Calculated properties

optB86b-vdW gives RhNb (P2/m) a mean density of states in a window of roughly ±0.2 eV centred on E$_F$ of 1.005 states/eV per atom.
PBEsol gives gamma-TiAl (P4/mmm) (+1.2% shear strain between [001] and [110]) a min. optical phonon freq. at Γ (imag. as negative) of 270.3 cm-1.
PBEsol predicts that ilmenite NiTiO3 (R-3) (+3% uniaxial strain along [1-100]) (remark: not the ground state; without LO-TO splitting) has a highest optical phonon frequency at Γ of 651 cm-1. Experimentally, unstrained NiTiO3 (R-3) has a highest zone-centre phonon of 705 cm⁻¹ (powder, Raman spectroscopy).
r2SCAN+D3(BJ) predicts that ordered GaTe$_{0.5}$Se$_{0.25}$S$_{0.25}$ (R3m) has a reciprocal of the direction-averaged inverse hole effective mass of 0.323 m₀.
r2SCAN predicts that WTa$_2$C$_2$Si (I4mm) has a ρ of 12.32 g/cm³, a mean distance to the closest neighbouring atom of 2.218 Å, a lattice constant a of 3.050 Å, a c-axis lattice parameter of 17.32 Å and a mean distance between the tungsten site and the 5 closest atoms of 2.178 Å.
r2SCAN predicts that Zn$_4$SnSe$_5$ (Imm2) (ε$_{biax}$ = -0.5% in the (001) plane) has a volume of 25.0 Å3/atom.
PBEsol predicts that TiScP (P4/nmm) has a resistivity–mean free path product in the basal plane of 9.428 10⁻¹⁶ Ω m², a c-axis resistivity–mean free path product of 18.77 10⁻¹⁶ Ω m², an isotropic Poisson ratio (VRH) of 0.262, a polycrystalline longitudinal sound velocity of 7.325 km/s, a transverse acoustic velocity v$_T$ in polycrystalline form of 4.159 km/s and an elastic-constant Debye temperature T$_D$ of 544.8 K.
optB88-vdW predicts that ordered HfS$_{0.25}$Se$_{1.75}$ (P3m1) has a CBM effective mass of 0.49 m₀.
r2SCAN+SOC gives SnNi$_5$ (Cmmm) a mean density of states in a window of roughly ±0.4 eV centred on E$_F$ of 0.966 states/eV per atom, a largest atomic spin magnetic moment of 0.482 Bohr magnetons and a maximum absolute local orbital moment of 0.033 Bohr magnetons.
AFQMC predicts that indium monotelluride (C2/m) has a cohesive energy E$_c$ of 2.927 eV per atom.
LDA predicts that BiIn$_2$LaTe$_4$ (P2/m) (remark: without LO-TO splitting) has a highest optical phonon frequency at Γ of 141 cm-1.
PBEsol+SOC predicts that Sn$_2$FeLiO$_6$ (R3) (remark: not the ground state) has a net magnetization of 0.50 μB per atom.
PBEsol predicts that CsLiH2 (R3m) has a formation energy per atom of -0.08 eV per atom.
PBEsol predicts that Hf2Co3Al (R-3m) has a mean density of states in a window of roughly ±0.2 eV centred on E$_F$ of 0.790 states/eV per atom, an isotropic shear modulus μ (Hill approximation) of 91.02 GPa, an E$_{VRH}$ of 235.2 GPa, an elastic stiffness c11 of 343.6 GPa, an elastic stiffness c12 of 92.62 GPa and an elastic stiffness c13 of 126.4 GPa.
r2SCAN gives ordered GaP$_{0.25}$As$_{0.5}$Sb$_{0.25}$ (P-4m2) (remark: doubtful) a min. optical phonon freq. at Γ (imag. as negative) of 58.63 cm-1.
r2SCAN predicts that La2NSeF (C2/m) has a mean La–neighbor distance (3 nearest neighbors) of 2.434 Å.